Computed values

HSE06 gives RbS2Y (space group R3m, No. 160) a calculated minimum direct energy gap of 4.145 eV.
r2SCAN predicts that Al3AsBP3 (space group P3m1, No. 156) has a lowest optical phonon frequency at Γ (imaginary shown as negative) of 74.62 cm⁻¹.
HISS predicts that AsKS2 (space group P-3m1, No. 164) has a bulk modulus K of 52 GPa.
PET-OMat-S (machine-learned potential) predicts that Zn5S3SeTe (space group R3m) has a Voigt–Reuss–Hill shear modulus of 27.48 GPa, a Hill-averaged Young's modulus of 71.15 GPa, a stiffness matrix element C11 of 94.28 GPa, a stiffness matrix element C12 of 40.16 GPa, a stiffness matrix element C13 of 34.30 GPa and a stiffness matrix element C33 of 114.7 GPa.
HSE06+D3 predicts that ordered HfS1.5Se0.5 (space group Pm, No. 6) (-0.75% (100) biaxial strain) has a calculated band gap of 1.4 eV.
HISS gives K2Pb2S3 (space group C2/m, No. 12) a calculated band gap of 2.1 eV.
In experiments on unstrained BaSi2 (P-3m1), the volume is 25.20 Å³/atom (diffraction). LDA gives SrSi2-type barium disilicide (-2% (111) biaxial strain) a volume per atom of 23 Å³ per atom.
HSEsol predicts that LaZr3N4 (space group Pm-3m) has a calculated band gap of 0.0 eV.
SevenNet-l3i5 (machine-learned potential) gives BiF4Li (space group I41/amd, No. 141) a lowest optical phonon frequency at Γ (imaginary shown as negative) of -131.3 cm⁻¹.
PBEsol predicts that zirconium(IV) nitride (space group R-3m, No. 166) (remark: without LO-TO splitting) has a maximum zone-center phonon frequency (no LO-TO splitting) of 684 cm⁻¹.
HSE06 gives CuHfNiPt (space group F-43m, No. 216) a volume per atom of 15 Å³ per atom.
r2SCAN predicts that ordered In0.75Al0.25P (space group I-42m, No. 121) has a volume per atom of 24 Å³ per atom.
PBEsol predicts that Au3Mo (space group Pmmn, No. 59) has a polycrystalline longitudinal elastic wave velocity vl of 4.038 km s⁻¹, a S-wave velocity of the polycrystalline material of 1.864 km s⁻¹ and a θD^el of 245.3 K.
PBEsol gives LiRhSbSc (space group F-43m, No. 216) a bulk modulus K of 120 GPa.
HSEsol predicts that ordered RbMg0.5Cd0.5F3 (space group Fm-3m, No. 225) (+2.25% (001) biaxial strain) has a calculated minimum direct energy gap of 7.008 eV.
PBEsol gives IrLaSr (space group Cmcm, No. 63) an E_form of -0.4 eV per atom.
r2SCAN predicts that CdHfSb (space group P4/nmm) (on the lattice of ZnHfSb) (remark: without LO-TO splitting) has a maximum zone-center phonon frequency (no LO-TO splitting) of 208 cm⁻¹.
PBEsol predicts that hexagonal gallium(III) sulfide (+1% (11-20) biaxial strain) has an E_strain of 1.164 meV per atom and a mean biaxial stress (tension positive) of 0.860 GPa.
PBEsol gives Cu2O2Sn (space group C2/c, No. 15) a S-wave velocity of the polycrystalline material of 1.954 km s⁻¹ and a θD^el of 274.6 K.
optPBE-vdW predicts that C4HfTi2W (space group Pmmm, No. 47) has an electronic density of states near the Fermi level (within about 0.2 eV) of 0.344 states/eV per atom.
PET-OMat-S+D3(BJ) (machine-learned potential) predicts that As4SeS3Br4 (space group Cm) has a volume per atom of 25 Å³ per atom.
BEEF-vdW predicts that CaGe3S4 (space group Pm) (-2.4% biaxial strain in the (010) plane) has a volume per atom of 22 Å³ per atom.
r2SCAN gives D022 VNi3 (space group I4/mmm) (+0.75% biaxial strain in the (001) plane) (remark: without LO-TO splitting) a maximum zone-center phonon frequency (no LO-TO splitting) of 271 cm⁻¹.
vdW-DF2 predicts that ordered Sc0.75Al0.25N (space group C2/m, No. 12) (under biaxial strain of +1.5% in the (001) plane, other dimensions fixed) has an E_strain of 6.883 meV per atom and a mean biaxial stress (tension positive) of 6.552 GPa.